Calculated properties

Ba₂CuPd₆S₂Sb₈Sc₈ (No. 115) | DFT-r2SCAN | ρ 6.31 g/cm³ | E_coh 4.60 eV per atom | N(EF) 0.193 per eV per atom
In₃TaTe₄ (No. 62) | r²SCAN+rVV10 | mean surface energy of the equilibrium morphology 0.20 J m⁻² | equilibrium crystal shape (ECS) flatness 1.2 | elongation of the Wulff polyhedron 1.11 | formation energy E_f of 5 nm NPs -0.133 eV per atom
beta-chromium phosphate (No. 63) | DFT-r2SCAN | mean atomic volume 10.3 Å3/atom [expt.: CrPO4 (Imma): volume = 11.74 Å³/atom (diffraction)]
Hf₄N₅(0001) slab (No. 166) | DFT-r2SCAN | surface formation energy 0.66 J m⁻²
Hf₂LuNO₄ (No. 63) | DFT-HSE06 | mean atomic volume 14.3 Å3/atom
Be₂GeO₄ (No. 122) | DFT-HSE06 | calculated direct gap Eg^dir 6.05 eV | calculated band-gap energy (incl. SOC) 6.01 eV | ρ 4.25 g/cm³ | energy relative to competing phases 74 meV per atom [expt.: Be2GeO4 (R-3): density = 3.868 g/cm³]
Ta5SeS2 (P4/nmm), (001) surface | r²SCAN+D4 | surface formation energy 0.19 J m⁻²
wolframite-type manganese molybdate, element: Mn | PBEsol+U+V (U and V by linear response) | largest atomic magnetic moment from PBEsol+U+V 4.17 μ_B
In₂NY₆ (No. 225) | r²SCAN+rVV10 | ρ 5.69 g/cm³ | energy relative to competing phases 61 meV per atom | E_coh 4.80 eV per atom | N(EF) 0.76 per eV per atom
B₄Cd₂Zr₃ (No. 164), face: (0 0 1) | r²SCAN+rVV10 | proportion of the equilibrium crystal habit covered by {0001} faces 40 %
CsTa14W2Si16N40 (Amm2) | DFT-r2SCAN | mean atomic volume 13.0 Å3/atom
InN₅Ti₄ (No. 12), neutral vacancy on the In sublattice, In-rich | DFT-r2SCAN | formation enthalpy 0.37 eV
O₇Si₄Te (No. 147) | DFT-r2SCAN (remark: with most of the surface rearranged) | mean surface energy of the equilibrium morphology 0.83 J m⁻² | percentage area of the main crystallographic form in the equilibrium habit 66 % | equilibrium crystal shape (ECS) flatness 1 | elongation of the Wulff polyhedron 1.57 | equilibrium crystal shape (ECS) sphericity Ψ 0.89 | formation energy E_f of 5 nm NPs -2.461 eV per atom
N₃Pa₂Zr(101̄0) slab (No. 194) | RPBE | DFT-RPBE adsorption energy E_ads of N -3.13 eV
AsBiO₃ (No. 33) | DFT-r2SCAN | bulk modulus K 28 GPa
AuO₆Y₃(111) slab (No. 12) | DFT-r2SCAN | ionization potential 5.59 eV
C₃TaTiW (No. 156) | DFT-r2SCAN | heat of formation -0.53 eV per atom
As₂Cs₂MgZn(100) slab (No. 115) | r²SCAN+rVV10 | semilocal IP 3.01 eV | depth of the conduction band minimum below the vacuum level in semilocal DFT 2.15 eV
Hg₃S₂Se₄Zn₃ (No. 113) | r²SCAN+rVV10 | mean atomic volume 24.1 Å3/atom
mercuric chromate (No. 15) | r²SCAN+U | ρ 5.60 g/cm³ | energy relative to competing phases -12 meV per atom [expt.: HgCrO4 (monoclinic): density = 6.06 g/cm³ (298 K)]
Lu₃Pd₄ (No. 148) | r²SCAN+rVV10 | calculated band gap 0.00 eV
AuBGe₃₁Ni₂₆Pt₅ (No. 6) | DFT-r2SCAN | G 67 GPa | Young modulus 176 GPa
GaO₂V (No. 166), neutral vacancy on the O sublattice | DFT-r2SCAN | vacancy-induced Δμ_tot 0.05 μ_B
F₂N₈Y₆Zr₃(0001) slab (No. 166) | r²SCAN+rVV10 | surface formation energy 0.27 J m⁻²